Calculated properties

Task: estimate the r2SCAN+rVV10 result for Ba4SeSI2 (space group P2/m).
Answer: volume per atom 38 A^3/atom

Q: What does r2SCAN+rVV10 give for Sr2UNpS6 (space group P21/c)?
A: The volume per atom is 26 A^3/atom.

Task: estimate the DFT-r2SCAN result for Y₂Cu₂In₃ (space group C2/m, no. 12).
Answer: volume per atom 21 A^3/atom

Task: estimate the DFT-r2SCAN result for Ba3Rh2O7 (space group I4/mmm).
Answer: volume per atom 14 A^3/atom

Q: What does r2SCAN+U give for Sr2FeZrO6 (space group P4/mmm)?
A: The volume per atom is 13 A^3/atom.

Task: estimate the r2SCAN+U result for Cs₂UOCl₅ (space group I4mm, no. 107).
Answer: volume per atom 33 A^3/atom

Task: estimate the DFT-r2SCAN result for Zn5Ga6 (space group C2/m).
Answer: volume per atom 17 A^3/atom

In experiments on NiGa (Pm-3m), the volume is 12.02 Å³/atom (diffraction).
Q: What does DFT-r2SCAN give for NiGa (space group P6/mmm, no. 191)?
A: The volume per atom is 14 A^3/atom.

Task: estimate the r2SCAN+U+rVV10 result for RbTl₂MnCl₆ (space group P2₁/c, no. 14).
Answer: volume per atom 29 A^3/atom

Q: What does r2SCAN+U give for Rb3UI2Cl6 (space group C2/m)?
A: The volume per atom is 40 A^3/atom.

Q: What does DFT-r2SCAN give for CoIr5Ga6 (space group Cmmm)?
A: The volume per atom is 14 A^3/atom.

Q: What does DFT-r2SCAN give for Fe₂Co₅Si (space group Pbam, no. 55)?
A: The volume per atom is 11 A^3/atom.